Computed values

tetragonal perovskite lead titanate, pressurized to 8 GPa by AM05 (remark: doubtful) => electron effective mass 0.64 m0
L12 MnNi3 by SevenNet-l3i5 (machine-learned potential) => longitudinal sound speed in the polycrystalline material 5.681 km/s, shear sound speed (polycrystalline) 2.871 km/s, Debye temperature (elastic) 427.2 K
calcium zirconate [No. 8], biaxially strained by -2.4% in the (010) plane by r2SCAN meta-GGA => electron effective mass 1.29 m0
Sr2MnFe2O6 [No. 12] by r2SCAN meta-GGA => magnetic moment per atom 1.18 μ_B/atom
GeBi2S2Te2 [No. 44] by PET-OMat-S (machine-learned potential) => V/N 31.2 Å³/atom
LiMn3Fe2O8 [No. 160], pressurized to 6 GPa by DFT (PBEsol) => V/N 9.2 Å³/atom
antimony selenide, two-dimensional (2D) nanosheet by DFT (PBEsol) => CBM depth below vacuum 4.45 eV
In3GaSb3As [No. 38] by PET-OMAD-S (machine-learned potential) => softest optical mode frequency at q = 0 (negative if unstable) 27.76 1/cm
tungsten mononitride [No. 194] by rSCAN => V/N 10.0 Å³/atom; vs expt.: WN (P-6m2): volume 10.23 Å³/atom (diffraction)
PtNi3GeSi3 [Pm], +1.5% uniaxial strain along [100] by DFT (PBEsol) (remark: doubtful) => strain energy E_s 1.600 meV atom⁻¹
MgZnTe2 [No. 166] by DFT (PBE) => calculated energy gap 0.00 eV
tausonite (strontium titanate) by DFT (PBEsol) => Hill-averaged shear modulus G_H 116.8 GPa, Hill-averaged Young's modulus 289.7 GPa, c11 349.8 GPa, c12 104.0 GPa, c44 112.9 GPa; vs expt.: shear modulus 115 GPa, Young's modulus 285 GPa, C11 318.1 GPa (single crystal, 293 K, ultrasonic), C12 105 GPa (cubic), C44 127 GPa (cubic)
Sc3BN4 [No. 139] by DFT (PBE) => bulk modulus B 170 GPa
Li3BiS3 [R3c], at 10 GPa by MACE-MPA-0 (machine-learned potential) => V/N 16.0 Å³/atom
Ge3Si3N8 [No. 143], biaxially strained by +1% in the (11-20) plane by DFT (PBEsol) => (11-20) out-of-plane strain -0.739 %
TaPtSi4 [Amm2] by RPBE => density of states within about 0.2 eV of the Fermi energy 0.443 states/eV per atom
MnCoNi2 [No. 47], biaxially strained by -2.4% in the (001) plane by MEAM (force field) (remark: not the ground state) => strain energy E_s 13.41 meV atom⁻¹, average in-plane stress (tensile positive) -7.975 GPa
GaAlPSb [Pmm2], on the lattice of GaAlAsSb by PET-OMAD-S (machine-learned potential) => Hill-averaged shear modulus G_H 32.77 GPa, Hill-averaged Young's modulus 79.69 GPa, Poisson's ratio (Voigt–Reuss–Hill average) 0.216, longitudinal sound speed in the polycrystalline material 4.742 km/s, shear sound speed (polycrystalline) 2.854 km/s, Debye temperature (elastic) 318.3 K
lithium orthotitanate [No. 63] by HSE06 hybrid DFT => calculated energy gap 6.44 eV
PtNi3Ge4 [P21/m] by DFT (PBE) => enthalpy of formation -0.35 eV/atom
AlB2-type hafnium diboride [No. 191] by r2SCAN meta-GGA => enthalpy of formation -1.08 eV/atom; vs expt.: formation enthalpy -326.4 kJ/mol
NaBiZrTiO6 [No. 8] by DFT (PBE) => lattice parameter a 11.08 Å, b-axis lattice constant 5.632 Å, c 5.773 Å, volumetric mass density 4.676 g/cm³, mean nearest-neighbor separation 1.983 Å, lattice parameter β (conventional cell) 112.9 deg
Mo [Im-3m] by DFT (PBE) => c44 98.69 GPa; vs expt.: C44 109.2 GPa (single crystal, 273 K)
NbMoS3Se [P3m1], at 6 GPa by DFT-LDA => V/N 16.8 Å³/atom